PET-OMat-S (machine-learned potential) gives Fe2P-type Pt2Ge (space group No. 189) an average volume per atom of 15.9 Å³ per atom.

DFT (r2SCAN) predicts that PbAl2ZrO6 (space group No. 164) has an average volume per atom of 12.2 Å³ per atom.

SG4 predicts that Rb2CsNbS4 (space group I-42m) has an average volume per atom of 40.8 Å³ per atom.

vdW-DF-C09 gives Ti2AgAl3 (space group No. 156) an average volume per atom of 16.7 Å³ per atom.

DFT (PBEsol) gives PdCd (space group No. 51) an average volume per atom of 16.5 Å³ per atom. In experiments on PdCd (P4/mmm), the volume is 16.64 Å³/atom (diffraction).

MACE-MPA-0 (machine-learned potential) gives LaAl2LuO6 (space group No. 156) an average volume per atom of 12.8 Å³ per atom.

MS-PBEl predicts that MgP2 (space group No. 33) has an average volume per atom of 23.5 Å³ per atom.

DFT (PBEsol) gives ordered Al0.25In0.75P0.5As0.25Sb0.25 (space group No. 1) (-1% [010] uniaxial strain) an average volume per atom of 26.6 Å³ per atom.

DFT (r2SCAN) predicts that YRu2RhB2 (space group No. 65) has an average volume per atom of 13.1 Å³ per atom.

DFT (r2SCAN) gives ScCuSe2 (space group C2/m) an average volume per atom of 20.8 Å³ per atom.

MACE-MPA-0 (machine-learned potential) gives ordered Sr0.5Ca0.5Sc2O4 (space group No. 216) an average volume per atom of 14.1 Å³ per atom.

vdW-DF2 gives ordered Mg0.75Cd0.25Ge2 (space group No. 166) an average volume per atom of 24.5 Å³ per atom.

DFT (LDA) predicts that tin monoselenide (space group No. 11) (remark: doubtful) has an average volume per atom of 24.7 Å³ per atom. When SnSe (Fm-3m) is measured, the volume is 27.27 Å³/atom (diffraction).

DFT (LDA) predicts that ordered Sn0.375Si0.125Ge0.5 (space group No. 8) (under 2 GPa pressure) has an average volume per atom of 24.8 Å³ per atom.

DFT (LDA) predicts that HfRu2B2 (space group No. 139) has an average volume per atom of 11.6 Å³ per atom.

DFT (LDA) gives MgPtSi (space group No. 216) an average volume per atom of 17.0 Å³ per atom.